DFT results

| formula | space group | case | measured | functional | result |
|---|---|---|---|---|---|
| L12 TaRh3 | Pm-3m | - | a = 3.86 Å (L1_2) | optB88-vdW | lattice parameter a 3.891 Å |
| ZnBaP2O7 | P-1 | - | volume = 13.01 Å³/atom (diffraction) | HSE06 hybrid DFT | V/N 13.4 A^3/atom |
| 9R-BaRuO3 | R-3m | - | - | r2SCAN meta-GGA | energy of cohesion 5.41 eV per atom |
| delafossite GaCuO2 | - | - | a = 3.028, c = 17.112 Å (diffraction) | DFT (PBE) | lattice parameter a 3.017 Å; c lattice constant 17.310 Å |
| AlB2-type ScB2 | - | - | bulk modulus = 196 GPa (powder, high-pressure X-ray diffraction) | r2SCAN meta-GGA | K0 196 GPa |
| CsCl-type TlI | Pm-3m | - | TlI (Cmcm): band gap = 2.79 eV | HSE06, corrected for spin-orbit coupling | computed E_gap 1.51 eV |
| Co3O4 | Fd-3m | - | formation enthalpy = -910 kJ/mol (298.15 K, emf) | B3LYP | formation energy from the elements -1.56 eV per atom |
| AgCs2F4 | Cmce | - | - | r2SCAN meta-GGA | formation energy from the elements -2.31 eV per atom |
| CsCl-type TmCd | Pm-3m | - | volume = 24.21 Å³/atom (diffraction) | optB88-vdW | V/N 24.7 A^3/atom |
| H-phase Ti2CS | - | - | longitudinal speed of sound = 8200 m/s (polycrystal), transverse speed of sound = 5.2 km/s (hexagonal 211 MAX phase, ceramic, 300 K, ultrasonic echo-pulse), Debye temperature = 765 K (hexagonal 211 MAX phase, ceramic, calorimetric, specific heat) | DFT-LDA | longitudinal sound velocity 9.17 km/s; transverse acoustic velocity 5.58 km/s; Debye temperature 803 K |
| A15 GaMo3 | - | - | formation enthalpy = -66.4 kJ/mol (powder, high-temperature direct synthesis calorimetry) | r2SCAN-L | formation energy from the elements -0.16 eV per atom |
| hexagonal perovskite Nb4Ba5O15 | - | on the r2SCAN structure | smallest direct gap = 3.9 eV (powder, diffuse reflectance) | G₀W₀@r2SCAN | computed direct gap Eg^dir 4.51 eV |
| rock-salt RbBr | Fm-3m | - | volume = 40.65 Å³/atom (diffraction) | MS2 | V/N 41.1 A^3/atom |
| eitelite Na2MgC2O6 | - | - | volume = 10.52 Å³/atom (diffraction) | HSEsol | V/N 10.2 A^3/atom |
| cubic elpasolite MnKCs2F6 | - | - | - | DFT (PBE) | computed direct gap Eg^dir 0.46 eV |
| Fe2As | P4/nmm | - | ordered moment = 1.28 μB (for Fe, 290 K, Fe I site) | rev-vdW-DF2 | μ_spin(Fe) 2.13 Bohr magnetons |